First-principles data

Experiment gives RuS2 (Pa-3) a smallest direct gap of 1.85 eV. Calculations on pyrite-type RuS2 (Pa-3) (on the r2SCAN structure) with G0W0@PBE yield a calculated least direct gap of 1.34 eV.
Calculations on CoLa₂BaS₅ (I4/mcm, tetragonal) with DFT-r2SCAN yield a calculated least direct gap of 1.38 eV.
Measurements on In2Zn3S6 (P3m1) find a band gap of 2.8 eV (optical absorption). With MS2, we obtain for In₂Zn₃S₆ (P3m1, trigonal) a calculated least direct gap of 0.17 eV.
With DFT-HSE06, we obtain for CeH₂Cl (P3̄m1, trigonal) a calculated least direct gap of 3.36 eV.
Calculations on NaTeCl6 (C2/m) with DFT-HSE06 yield a calculated least direct gap of 0.97 eV and a calculated band gap with spin-orbit coupling of 0.90 eV.
With GW (G0W0@r2SCAN), we obtain for V2Fe3Ge2 (R3m) a calculated least direct gap of 0.68 eV, a calculated band gap with spin-orbit coupling of 0.36 eV and a calculated least direct gap with spin-orbit coupling of 0.68 eV.
Calculations on AlZn₂CuTe₄ (I4̄2m, tetragonal) with GW (G0W0@r2SCAN) yield a calculated least direct gap of 2.48 eV, a calculated band gap with spin-orbit coupling of 2.30 eV and a calculated least direct gap with spin-orbit coupling of 2.30 eV.
Calculations on Cu2ZnGeTeS3 (Cm) with GW (G0W0@r2SCAN) yield a calculated least direct gap of 1.13 eV, a calculated band gap with spin-orbit coupling of 1.13 eV and a calculated least direct gap with spin-orbit coupling of 1.13 eV.